With hybrid DFT (HSE06), we obtain for Li$_{3}$Cu$_{3}$P$_{2}$S$_{8}$ in P1, no. 1 a volume of 18.5 A^3/atom.
With DFT-PBEsol, we obtain for La$_{6}$CuAuAl$_{6}$Si$_{4}$ in P$\bar{6}$2m, no. 189 ((0001)-plane biaxial strain: +3%) a DOS near E$_{F}$ (about ±0.4 eV) of 0.492 states/eV per atom, a strain energy per atom of 14.34 meV atom⁻¹ and a direction-averaged in-plane stress σ$_{ip}$ (positive for tension) of 3.338 GPa.
Measurements on unstrained Ag3PS4 (Pmn21) find an optical gap of 2.43 eV (at room temperature, by diffuse reflectance). Calculations on Ag3PS4 in I-42m (-3% biaxial strain in the (001) plane) with evGW@r2SCAN yield a calculated E$_{gap}$ of 2.40 eV.
With rSCAN, we obtain for Cd$_{2}$SeS in Pmc2$_{1}$, no. 26 a conduction-band effective mass of 0.12 m_e.
As measured, unstrained RuO2 (P42/mnm) has a volume of 10.45 Å³/atom (diffraction). Calculations on RuO2 in P42/mnm (-2% biaxial strain in the (001) plane) with GFN1-xTB (tight binding) yield a volume of 10.3 A^3/atom.
Calculations on PtPd$_{2}$Al in P4/mmm, no. 123 with hybrid DFT (HSE06) yield a DOS near E$_{F}$ (about ±0.2 eV) of 0.478 states/eV per atom and a mean Fermi velocity ⟨v$_{F}$⟩ of 5.816 10⁵ m/s.
Calculations on Hf$_{2}$Ni$_{4}$ZnAl in P$\bar{3}$m1, no. 164 with DFT-PBEsol yield an E$_{form}$ of -0.55 eV per atom.
Calculations on NpB$_{2}$ in P6/mmm, no. 191 with PBEsol+SOC yield a DOS near E$_{F}$ (about ±0.4 eV) of 1.035 states/eV per atom, a largest on-site spin moment of 1.315 μ_B and a maximum absolute local orbital moment of 0.970 μ_B.